{"compound": "SnGaLi", "space_group": "P63mc, no. 186", "method": "r2SCAN meta-GGA", "calculated band gap [eV]": 0.00}
{"compound": "Ag3PSe4", "space_group": "Pmn21, no. 31", "method": "DD-RSH-CAM with spin-orbit coupling", "calculated band gap [eV]": 1.67}
{"compound": "Cs12Ag6BiTa5Te24", "space_group": "F222", "method": "HSE06 hybrid DFT", "calculated band gap [eV]": 0.72}
{"compound": "K2Si4O9", "space_group": "P63/m, no. 176", "method": "DD-r²SCANH", "calculated band gap [eV]": 9.02}
{"compound": "beta-CrAsO4", "method": "HSE06 hybrid DFT", "calculated band gap [eV]": 4.25}
{"compound": "PbSi2O6", "space_group": "P-31m, no. 162", "method": "HSE06 hybrid DFT", "calculated band gap [eV]": 2.74}
{"compound": "LaGaSb2", "space_group": "Cmcm", "method": "r²SCAN+rVV10", "calculated band gap [eV]": 0.00}
{"compound": "Ta9Cr3S16", "space_group": "P-3m1, no. 164", "method": "r2SCAN meta-GGA", "calculated band gap [eV]": 0.00}
{"compound": "ThRa4O6", "space_group": "R-3c, no. 167", "method": "r2SCAN meta-GGA", "calculated band gap [eV]": 3.09}
{"compound": "Ta2SrBaO7", "space_group": "Immm, no. 71", "method": "HSE06 hybrid DFT", "calculated band gap [eV]": 3.76}
{"compound": "CuCr2O8H2", "space_group": "P21/c, no. 14", "method": "r²SCAN+U+rVV10", "calculated band gap [eV]": 1.90}
{"compound": "InAgTeSe", "space_group": "I212121, no. 24", "method": "HSE06 hybrid DFT", "calculated band gap [eV]": 0.95}
{"compound": "Bi6CuZr6S19Cl5", "space_group": "P21/m", "method": "HSE06 hybrid DFT", "calculated band gap [eV]": 1.56}
{"compound": "CdCu2GeS4", "space_group": "I-42m, no. 121", "method": "r2SCAN meta-GGA", "calculated band gap [eV]": 0.76, "expt.": "CdCu2GeS4 (orthorhombic wurtzite-like, Pmn21): band gap 2.05 eV (quoted from earlier experiment)"}
{"compound": "GaTaMo2Te3", "space_group": "P21/m", "method": "r²SCANh", "calculated band gap [eV]": 0.28}
{"compound": "Ca3Mg21Mn4O32", "space_group": "Cmmm", "method": "HSE06 hybrid DFT", "calculated band gap [eV]": 4.33}